Simulation summary

MgLu3O (space group Pm-3m, No. 221); GGA-PBEsol; volume 20.1 Å³ per atom
Sc2AsSe (space group P6_3/mmc, No. 194); rev-vdW-DF2 (remark: doubtful: it includes the strain energy of another functional's geometry); formation energy -1.61 eV per atom
GaAl3N4 (space group P-43m, No. 215), -0.75% isotropic strain within the (001) plane; HSE; calculated smallest direct gap 4.618 eV; vs measured: GaAl3N4 (alloy, P63mc): band gap 5.2 eV (film, doped, 295 K, photoluminescence)
Mg2NbAg3 (space group P4/mmm); r²SCAN; resistivity from phonons at 300 K (in the basal plane) 9.490 μΩ cm; resistivity from phonons at 300 K (along c) 23.46 μΩ cm; electrons' mean free path at 300 K 11.45 nm
Cd6Si2N (space group Fm-3m); HSE; density of states within about 0.2 eV of the Fermi level 0.274 states/eV per atom
Mg4Pd2GaAl (space group P-6m2, No. 187); LAK; density of states within about 0.2 eV of the Fermi level 0.287 states/eV per atom
Zn2Mg2SeTe3 (space group R3m); PET-OMat-S (machine-learned potential); bulk modulus 40 GPa
YNbP2 (space group R-3m, No. 166); HSE; lowest optical phonon at the zone centre (negative if imaginary) 134.9 cm⁻¹
TlSeO3F (space group P2_1/m, No. 11); HSE; hole mass (harmonic mean over directions) 1.489 m_e; highest zone-centre vibration of the computed cell 860.7 cm⁻¹
MgHgBeS3 (space group Imm2, No. 44), -3% isotropic strain within the (001) plane; r²SCAN (remark: without LO-TO splitting); highest zone-center phonon 558 cm⁻¹
NbCoGe (space group P4/nmm, No. 129); GGA-PBEsol; elastic constant C33 392.1 GPa; elastic constant C44 79.27 GPa; Poisson's ratio (Hill average) 0.298; longitudinal speed of sound in a polycrystal 6.203 km/s; transverse speed of sound in a polycrystal 3.327 km/s; elastic Debye temperature 460.0 K
Ti2VSi6 (space group C222, No. 21); r²SCAN; electron-phonon coupling constant λ 0.247; electrons' mean free path at 300 K 13.75 nm
Sc4RhIn (space group P4/mmm), on the lattice of Hf4RhIn; HSE; lowest optical phonon at the zone centre (negative if imaginary) 85.27 cm⁻¹
Hf2W (space group I4/mmm, No. 139); rMS-RPBEl; calculated band gap 0.00 eV
BaMg2Ag3 (space group P6/mmm, No. 191); GGA-PBEsol; volume 23.1 Å³ per atom
RbVCl3 (space group P6_3/mmc, No. 194), in the CsVCl3 lattice; r²SCAN; largest spin moment on one atom 2.623 μB; vs measured: unstrained RbVCl3 (P63/mmc): ordered moment 2.3 μB (for V, extrapolated to 0 K)